Computed values

GGA-PBEsol gives fluorite ZrO2 (at 5 GPa) a volume of 10.6 Å³ per atom. Experimentally, ZrO2 (Fm-3m) at ambient pressure has a volume of 11.34 Å³/atom (diffraction).
GGA-PBE gives a two-dimensional structure of manganese bromide (MnBr2) a lattice constant a of 3.886 Å, a mean distance to the nearest neighbour of 2.704 Å, a height between the outermost atoms of 3.018 Å, a shortest distance from Br to its first shell of neighbours of 2.704 Å and a longest distance from Br to its first shell of neighbours of 2.704 Å.